Computed values

hexagonal Mg2AgAl (P63/mmc, hexagonal) by GGA-PBEsol => V/N 19.0 Å3/atom
hexagonal ordered Mo0.5W0.5Rh3 (P-6m2, hexagonal) by r²SCAN => heat of formation -0.27 eV atom⁻¹
TaNiSi (F-43m) by r²SCAN => V/N 14.9 Å3/atom
rhombohedral InCrO2 (R-3m, rhombohedral), +1.5% biaxial strain in the (11-20) plane by optB88-vdW => magnetic moment 0.73 μ_B/atom
rhombohedral CaTlSeBr (R3m, rhombohedral) by rVV10 => effective mass of electrons 1.19 m_0
3R-MoSSe by HSE06+D3(BJ) => theoretical smallest direct gap 2.039 eV
LaYMo2N6 (Pm), -2.4% uniaxial strain along [001] by HSE => theoretical band gap 2.28 eV
monoclinic ordered Cd0.25Zn0.75Se0.5Te0.5 (Cm, monoclinic) by HSE => V/N 27.5 Å3/atom
LuScTi2O7 (C2) by r²SCAN => mean clamped-ion dielectric constant 4.150, mean long-wavelength refractive index 2.037
SnMoTe4 (P-6m2) by r²SCAN => N(E) within ~0.2 eV of E_F 0.302 states/eV per atom
monoclinic Tl3InP2Bi2 (C2, monoclinic) by GGA-PBEsol => heat of formation 0.17 eV atom⁻¹
rhombohedral Hf3Ge3N8 (R-3m, rhombohedral) by RPA@r2SCAN => energy of mixing ΔE_mix (reference states: Ge3N4 and Hf3N4, both in space group Fd-3m) 200.2 meV/atom
chalcopyrite copper thiogallate (I-42d, tetragonal) by GGA-PBEsol => lowest zone-center optical phonon frequency (negative if imaginary) 81.36 cm^-1
cubic Mo2NiGa (F-43m, cubic) by r²SCAN => heat of formation 0.09 eV atom⁻¹
hexagonal CaGe2Si2 (P63/mmc, hexagonal) by HSE (remark: doubtful: it includes the strain energy of another functional's geometry) => heat of formation -0.02 eV atom⁻¹
orthorhombic YGaAl2N4 (Pmm2, orthorhombic) by HSE => transverse sound velocity v_t of the polycrystalline aggregate 3.889 km/s, elastic Debye temperature θ_D 562.4 K
monoclinic Sr2CN2BrI (Cm, monoclinic) by GW (G0W0@r2SCAN) => theoretical band gap 5.90 eV
NiGaP (F-43m) by SOGGA11 (remark: without LO-TO splitting) => highest optical phonon frequency at Γ 204 cm^-1
tetragonal BaLa2O2 (I4/mmm, tetragonal) by HISS => theoretical band gap 0.00 eV
MgPbSn4S6 (P2/m) by r²SCAN => theoretical band gap 0.00 eV
8H-zinc(II) sulfide, +1.6% biaxial strain in the (11-20) plane, other dimensions held by r2SCAN+D4 => theoretical smallest direct gap 2.520 eV [experiment: unstrained ZnS (8H, P63mc): band gap 3.83 eV]
tetragonal Ta2Pb (I4/mmm, tetragonal), -3.6% biaxial strain in the (110) plane by GGA-PBEsol => V/N 18.5 Å3/atom
SrO (P63/mmc), started as wurtzite by DFT-LDA => energy difference ΔE vs. the rock salt (B1) structure 94.11 meV/atom
orthorhombic HfIrPtAu (Pmmm, orthorhombic) by GGA-PBEsol (remark: without LO-TO splitting) => highest optical phonon frequency at Γ 173 cm^-1
Ca3Zn (Pm-3m), on the lattice of Ca3Mg by DFT-LDA (remark: doubtful) => average Fermi velocity 2.982 10⁵ m/s
scheelite-type YVO4 (I41/a), -3% biaxial strain in the (100) plane by GGA-PBEsol => low-frequency dielectric constant 16.9 [experiment: unstrained YVO4 (I41/amd): static permittivity 11.03 (polycrystal, microwave TE01δ resonator)]
tetragonal ScNbGe (P4/nmm, tetragonal) by DFT-LDA => N(E) within ~0.4 eV of E_F 0.787 states/eV per atom
monoclinic Mg2Cd4S3Se3 (Cm, monoclinic), on the lattice of Mg2Pb4S3Se3 by r²SCAN (remark: without LO-TO splitting) => highest optical phonon frequency at Γ 306 cm^-1
AlPSiS (P3m1) by r2SCAN+D3(BJ) => effective mass of electrons 0.52 m_0
LaTaN2Se (P4mm) by r²SCAN => ρ_calc 7.457 g/cm^3, mean nearest-neighbour (NN) spacing 2.218 Å, lattice constant a 3.958 Å, c-axis length 6.068 Å, average distance from the Se site to its first coordination shell 2.484 Å
tetragonal Mo7Ag (P4/mmm, tetragonal) by r²SCAN => heat of formation 0.27 eV atom⁻¹
cubic silicon(IV) chloride (SiCl4) (I-43m, cubic) by HSE06+D3 => ρ_calc 1.540 g/cm^3, mean nearest-neighbour (NN) spacing 2.016 Å [experiment: SiCl4 (phase not stated): density 1.9 g/cm³ (176 K)]